First-principles data

At the r2SCAN level, SmIrSi (I4$_{1}$md, tetragonal) shows a formation energy of -1.1 eV/atom.

According to PBE, a BaAl$_{4}$(112) slab (I4/mmm, tetragonal) has a surface energy of 0.7 J/m2.

At the HSE06 level, Pb$_{5}$Cr$_{2}$V$_{2}$O$_{16}$ (C2, monoclinic) shows a calculated band gap of 3.3 eV.

According to PBE, B2 PtAl (Pm-3m) has a density of 12.49 g/cm³, an energy above competing phases of 115 meV/atom, a cohesive energy of 5.41 eV/atom and a states at Fermi level of 0.33 per eV per atom. As measured, PtAl (P213) has a density of 12.8 g/cm³ (X-ray).

According to PBE, rock salt YSb has a volume of 30 Å³/atom. Measurements on it find a volume of 29.28 Å³/atom (diffraction).

According to B3LYP-D3(BJ), GeH2Cl(NHMe), 250 °C has a reaction energy on oxide of -0.31 eV.

According to r2SCAN, PbTiO$_{4}$ (P2$_{1}$/c, monoclinic) has a density of 7.31 g/cm³, an energy above competing phases of 65 meV/atom and a cohesive energy of 5.22 eV/atom.

According to r2SCAN, rhombohedral KIO$_{3}$ has a formation energy of -1.0 eV/atom. Experimentally, KIO3 (P1) has a formation enthalpy of -508.4 kJ/mol (298 K).

At the vdW-DF3-opt2 level, AgBiSCl$_{2}$ (Cmcm, orthorhombic) shows a calculated band gap of 1.0 eV.

At the r²SCAN+rVV10 level, beta-Ge3N4 (P63/m) shows a formation energy of -0.2 eV/atom. Measurements on Ge3N4 (phase not stated) find a formation enthalpy of -65.3 kJ/mol (298 K).

According to r²SCAN+rVV10, BaIr$_{2}$P$_{2}$ (I4/mmm, tetragonal) has a volume of 20 Å³/atom. Measurements on it find a volume of 19.58 Å³/atom (diffraction).

At the r²SCAN+rVV10 level, TlGeSbTe$_{3}$ (P3m1, trigonal) shows a density of 6.98 g/cm³, an energy above competing phases of 19 meV/atom and a cohesive energy of 2.95 eV/atom.

According to rev-vdW-DF2, ThNI (P4/nmm) has a density of 7.96 g/cm³ and an energy above competing phases of -338 meV/atom.

According to r2SCAN, Si: silicon with 1 O and 2 H added, and 1 Si removed, structure 8c3765 has an energy from the start of -0.67 eV.

According to VASP (r²SCAN), InP doped with cadmium to 5×10¹⁶ cm⁻³ and strained by +0.52% has a binding energy of 43.0 meV, a rms radius of 2.39 nm and a freeze-out temperature of 140 K.

According to PBE, a Hg$_{5}$In$_{5}$As$_{6}$Se$_{4}$(001) slab (P$\bar{4}$m2, tetragonal) has a surface energy of 0.1 J/m2.

At the r²SCAN+rVV10 level, spinel Lu$_{2}$CdSe$_{4}$ shows a volume of 27 Å³/atom.

At the r2SCAN level, interstitial hydrogen in SmRh$_{2}$Ge$_{2}$ (I4/mmm, tetragonal) (remark: 4f moments left out) shows a binding energy of one added H atom of -0.48 eV, a volume that one added H atom takes up of 2.5 Å³ and a change of the cell's net moment with one H atom added of 0.00 μB.

According to PBE, the Ca-containing Σ = 5 (310) CSL boundary in Cu has a work of separation of 2.17 J/m², a segregation energy of -1.95 eV per solute, a segregation energy of the least bound solute of -1.95 eV and a boundary expansion of 1.39 Å.

According to r²SCAN+rVV10, InGa(BO$_{3}$)$_{2}$ (R$\bar{3}$, rhombohedral) has a formation energy of -2.4 eV/atom.

At the r²SCAN+U level, Sr2MnZrO6 (Fm-3m) shows a magnetic moment of 0.0 μB/atom.

According to r²SCAN+rVV10, a Ba$_{2}$PdBi(210) slab (Fm$\bar{3}$m, cubic) has a surface energy of 0.5 J/m2.

At the the study of a defect in HSE06 (on r²SCAN's structures) level, fluorine incorporated on the oxygen sublattice in Na$_{4}$SiO$_{4}$ (Cmcm, orthorhombic) shows a donor level below the conduction-band bottom, by HSE06 of 0.46 eV, a defect's acceptor level by HSE06, above the valence-band top of 4.38 eV and a defect's deepest level by HSE06, from the nearer band edge of 0.46 eV.

At the PBEsol level, interstitial H in Mg2Rh3Ge (P-3m1) shows a binding energy of one added H atom of -0.12 eV, a volume that one added H atom takes up of 4.1 Å³ and a change of the cell's net moment with one H atom added of 0.00 μB.